Simulation summary

Si2 Ti1 Zr1 (space group Pmn21), (100) surface, 5.6 Å thin film; PBE; density of states within about 0.2 eV of the Fermi level 0.545 states/eV per atom
hcp Ni, (0001) surface, 16.1 Å thin film; vdW-DF-C09 (remark: doubtful: it includes the strain energy of another functional's geometry); surface energy 2.74 J/m² [experiment: Ni (Fm-3m): mean surface energy 2.385 J/m² (high temperature, printed temperature unit doubtful)]
PtNiSi2 (space group Pmc21), (010) surface, 5.9 Å film; PBEsol (remark: doubtful: it includes the strain energy of another functional's geometry); surface energy 2.43 J/m²
ZrCd2 (space group I4/mmm), (110) surface, 8.8 Å film; PBEsol; surface energy 1.31 J/m²
Cd1 O2 Zn1 (space group P4/mmm), (110) surface, 11.5 Å thin film; PBEsol+D4; surface energy 0.75 J/m²
Ge1 Ru1 (space group Pm-3m), neutral ruthenium vacancy, 32-atom simulation cell, Ru-rich chemical potentials; PBEsol (remark: doubtful); defect formation energy 1.42 eV
Ge3 N4 O2 Si1 (space group P1); PBEsol; shear modulus (Hill average) 67.02 GPa; Young's modulus (Hill average) 160.3 GPa; highest zone-centre vibration of the computed cell 974.2 cm⁻¹; energy of mixing from Si2N2O and Ge2N2O in the Cmc21 structure 1.592 meV/atom
α-HGaO2 (space group Pnma); PBEsol; energy of formation -1.67 eV per atom [experiment: formation enthalpy -705.1 kJ/mol (powder, from solubility measurements and heat-capacity entropy)]
Ge1 Se2 Sn1 (space group P21/m), 2D sheet, 1 monolayer; LDA; ionization potential 5.00 eV
HfNiGeSi (space group P21/m), (010) surface, 3.7 Å film; PBEsol; density of states within about 0.2 eV of the Fermi level 0.769 states/eV per atom
HfNbW2C3 (space group R3m), Zr substituting for Nb, 1 in 4; PBE; substitution energy -0.12 eV
theta-Al2O3 (space group C2/m), (100) surface, 11.5 Å thin film; PBEsol; surface energy 0.76 J/m² [experiment: Al2O3 (phase not stated): mean surface energy 0.905 J/m² (face)]